crystal	symmetry	system	functional	remark	result	lab value
LaIn2ScO6	P1	-	SevenNet-l3i5 (machine-learned potential)	-	ΔH_mix relative to In3ScO6 (R-3) and La3ScO6 (R-3) 33.74 meV atom⁻¹	-
WMo2Ge3Si3	No. 8	neutral missing germanium atom (next to 3 Mo, 5 Si and 2 W), periodic cell with 27 atoms	r2SCAN	-	N(E) within ~0.4 eV of EF 0.369 states/eV per atom	-
TaMoS3Te	No. 10	antimony dopant on a molybdenum site, substituted fraction x = 1/4	r2SCAN+D3(BJ)	-	N(E) within ~0.4 eV of EF 0.418 states/eV per atom	-
LaFe2Si(11-20) surface	No. 166	6.1 Å slab	HSE06	-	theoretical VBM–CBM gap 0.00 eV	-
Zr5Ni3	No. 115	-	EAM (force field)	-	Γ-point frequency of the computational cell's topmost phonon branch 351.1 cm⁻¹	-
Mg3Y3PtPd2	No. 157	neutral missing yttrium atom, relative to the pure elements, supercell of 54 atoms	MS1	doubtful: it includes the strain energy of another functional's geometry	energy of formation 2.85 eV	-
beta-indium(II) selenide	No. 194	mercury dopant on an indium site, substituted fraction x = 1/16	LAK	doubtful: the moment doesn't fit the electron count, so bands are partly filled on this k-mesh	theoretical largest gap near EF 0.900 eV; theoretical E_gap (HOMO-LUMO) 0.000 eV	InSe (P63/mmc): band gap 1.34 eV (as the energy of the lowest free exciton, at 17 K, by optical absorption, on a single crystal)
H4AlInCl10	P1	-	HSE06+D3(BJ)	-	theoretical VBM–CBM gap 4.93 eV	-
ordered Cd0.25Zn0.75Se	No. 8	boron dopant on a zinc site (site 1 of 3), substituted fraction x = 1/12	r2SCAN	-	substitution energy 3.81 eV	-
Ba3ScTi2O9	P-3m1	neutral Sc-on-Ti antisite, 30-atom cell	PBEsol	-	N(E) within ~0.4 eV of EF 0.633 states/eV per atom; maximum atom-resolved spin moment 0.219 μ_B	-
Hf3Se4(001) surface	No. 12	11.8 Å slab	SCAN+rVV10	-	vacuum work function 4.70 eV	-
Nb2RuAl3(10-10) surface	No. 194	4.5 Å slab	optB88-vdW	doubtful: it includes the strain energy of another functional's geometry	surface energy 1.98 J/m^2	-
Ba4Au3Al	No. 25	neutral antisite aluminum on the gold sublattice (site 2 of 3), periodic cell with 32 atoms	r2SCAN+SOC	-	N(E) within ~0.4 eV of EF 0.774 states/eV per atom	-
Y8CTe3S3	No. 166	neutral missing tellurium atom, periodic cell with 30 atoms	optPBE-vdW	-	N(E) within ~0.4 eV of EF 0.506 states/eV per atom	-
GaSnBi	-	(110) film, about 12 Å thick, with Al for the outermost Ga	r2SCAN	doubtful	N(E) within ~0.2 eV of EF 0.456 states/eV per atom	-
tellurium disulfide	No. 5	freestanding sheet, 2 monolayers	HSE06+D3	-	theoretical VBM–CBM gap 2.55 eV	-
V2Ni8AlGa	No. 2	-	optB88-vdW	doubtful: it includes the strain energy of another functional's geometry	ΔH_mix relative to VNi4Al (C2/m) and VNi4Ga (C2/m) -2.106 meV atom⁻¹	-
Mo2Ru4CuAl	No. 166	neutral missing ruthenium atom (8-fold site), relative to the pure elements, supercell of 32 atoms	PBEsol	-	energy of formation 1.76 eV	-
Pb6Se5Te(10-10) surface	No. 164	11.3 Å slab	rSCAN	-	electron affinity (EA) 4.10 eV	-
PtNb2Se6	No. 12	-	HSE06+D3(BJ)	-	N(E) within ~0.4 eV of EF 0.131 states/eV per atom	-
Ru2IrSi3	No. 123	-	LDA	-	N(E) within ~0.4 eV of EF 0.540 states/eV per atom	-
LuPtSn(10-10) surface	No. 189	12.8 Å slab	HISS	-	vacuum work function 3.53 eV	-
In2Al5GaP6Sb2	No. 6	-	PET-OMAD-S (machine-learned potential)	-	ΔHf -0.31 eV/atom	-
Ag2Cu3In	Cm	(010) surface, 9.1 Å film	PBEsol	-	surface energy 1.28 J/m^2	-
marrite (AgPbAsS3)	-	(001) face, 7.3 Å slab	HSE06	-	mean nearest-neighbour (NN) spacing 2.401 Å; distance between the top and bottom atomic planes of the slab 5.678 Å; shortest interatomic distance d_min 2.222 Å	-
Hf4NiGe4	No. 12	-	HSE06	doubtful: it includes the strain energy of another functional's geometry	ΔHf -0.72 eV/atom	-
Ta3B4	No. 71	indium dopant on a tantalum site (7-fold site), x_In = 16.7%	r2SCAN	-	N(E) within ~0.4 eV of EF 0.217 states/eV per atom	-
karrooite (MgTi2O5)	Cmcm	Ta substituting for Mg, 1 in 6	PBEsol	-	substitution energy 1.56 eV	-
ilmenite-type lithium metaniobate	-	cobalt dopant on a lithium site, x_Co = 25%	HISS	-	theoretical E_gap (HOMO-LUMO) 1.756 eV; total spin magnetic moment of the cell 2 μ_B; maximum atom-resolved spin moment 2.464 μ_B	-
HfZrSbAs	No. 187	neutral missing arsenic atom, periodic cell with 32 atoms	HSE12	-	N(E) within ~0.4 eV of EF 0.363 states/eV per atom	-
Mg3ZrAu2(110) surface	No. 26	4.0 Å slab	HSE06	doubtful	N(E) within ~0.2 eV of EF 0.701 states/eV per atom	-
diniobium pentoxide	No. 11	-	LDA	doubtful	electron effective mass m* 0.97 mₑ	Nb2O5 (phase not stated): electron mass 3 m_e (density-of-states)